Simulation summary

DFT-PBEsol run on strontium titanium trioxide (SrTiO3) in P4mm, no. 99 finished: density = 5.176 g/cm^3, mean nearest-neighbour distance = 2.072 Å, cell parameter a = 3.886 Å, c = 3.899 Å, average distance from the Sr site to its 8 nearest neighbors = 2.728 Å; vs expt.: SrTiO3 (Pm-3m): density 5110 kg/m³ (298 K)
PW91 run on Y2Sc3N5 in R-3m, -2% uniaxial strain along [0001] finished: calculated VBM–CBM gap = 0.00 eV
DFT (LDA) run on tellurium (Te) in Pm-3m, no. 221, initialized in the R-3m phase finished: calculated VBM–CBM gap = 0.00 eV; vs expt.: Te (trigonal): band gap 0.32 eV (low (cryogenic) temperature)
PET-OMat-S (machine-learned potential) run on MoCu3 in P-6m2 finished: average volume per atom = 13.1 A^3/atom
DFT-PBE run on GaO6Pb2Sb in P4/mmm, no. 123, under biaxial strain of +1% in the (100) plane finished: calculated VBM–CBM gap = 0.34 eV
HSE06@PBE run on Hf3ZrS8 in C2/m, +3% uniaxial strain along [001] finished: calculated VBM–CBM gap = 1.71 eV
DFT-PBEsol run on Cd3Se4Zn in P3m1, no. 156, sheared by +1.5% between the [11-20] and [1-100] axes finished: electron effective mass = 0.05 m_0
SevenNet-0 (machine-learned potential) run on O5SbTa in Pm, no. 6, under biaxial strain of +0.8% in the (100) plane finished: average volume per atom = 14.3 A^3/atom
WC run on BiBrNi2 in P-6m2, no. 187, at 10 GPa finished: average DOS within approximately ±0.2 eV of the Fermi level = 0.385 states/eV per atom, average Fermi velocity = 5.177 10⁵ m/s
DFT-r2SCAN run on PtS2Se2Sn in P3m1, no. 156, sheared by +2.25% between the [11-20] and [0001] axes finished: calculated Eg (direct) = 1.177 eV
WC run on LuIn3 in Pm-3m (remark: doubtful) finished: average Fermi velocity = 7.317 10⁵ m/s
DFT-PBE run on PtSc2Zn in Fm-3m, no. 225 finished: density = 7.951 g/cm^3, mean nearest-neighbour distance = 2.875 Å, cell parameter a = 6.640 Å, average distance from the Zn site to its 8 nearest neighbors = 2.875 Å
DFT-PBE run on hexagonal BaTiO3 in P63/mmc, +2% uniaxial strain along [1-100] finished: cell parameter a = 5.841 Å, c = 14.00 Å, density = 5.689 g/cm^3, mean nearest-neighbour distance = 2.155 Å, d_min(Ti–first shell) = 1.970 Å, longest Ti bond length in the first coordination shell = 2.033 Å; vs expt.: unstrained BaTiO3 (6-layer polytype, P63/mmc): a = 5.724, c = 13.965 Å; unstrained BaTiO3 (hexagonal, P63/mmc): density 5.806 g/cm³
revPBE run on LuMg8Rb2Sb8Y in C2/m, no. 12, biaxially strained by +2% in the (001) plane, cell otherwise fixed finished: calculated VBM–CBM gap = 0.40 eV
MACE-MPA-0 (machine-learned potential) run on CdVO3 in Cmcm finished: VRH shear modulus G = 11.13 GPa, VRH-averaged elastic modulus E = 32.01 GPa, Voigt-Reuss-Hill Poisson ratio ν_VRH = 0.437, isotropic aggregate VP = 4.926 km/s, transverse elastic wave velocity in the polycrystal = 1.644 km/s, elastic-constant Debye temperature TD = 216.4 K
MACE-MPA-0 (machine-learned potential) run on Ir6MoSi6 in P6/mmm finished: average volume per atom = 14.3 A^3/atom
DFT-PBE run on BiCu3S3 in R-3, no. 148, biaxially strained by +1.6% in the (0001) plane, cell otherwise fixed finished: E_strain = 4.204 meV/atom, direction-averaged in-plane stress σip (positive for tension) = 2.100 GPa
DFT-PBEsol run on Ge2C in P3m1 finished: average DOS within approximately ±0.4 eV of the Fermi level = 0.281 states/eV per atom
DFT-r2SCAN run on NbO4W in I-4m2, no. 119 finished: cell parameter a = 3.986 Å, c = 8.518 Å, density = 8.360 g/cm^3, mean nearest-neighbour distance = 1.993 Å, d_min(Nb–first shell) = 1.993 Å, longest Nb bond length in the first coordination shell = 2.148 Å
DFT (LDA) run on Mo2S3Se in P3m1, +3.6% uniaxial strain along [1-100] finished: electron effective mass = 0.60 m_0
vdW-DF run on CoGeNi in P3m1, no. 156 (remark: doubtful: it includes the strain energy of another functional's geometry) finished: ΔEf = 0.04 eV per atom
rSCAN run on HfSe6SnZr, nanosheet, +4.5% in-plane biaxial strain finished: electron affinity = 5.55 eV
AM05 run on Ge2PdTi in Pmn2_1, no. 31 finished: average volume per atom = 15.6 A^3/atom
DFT-PBEsol run on C3Ge3PbSi5 in P3m1, no. 156 finished: average volume per atom = 15.5 A^3/atom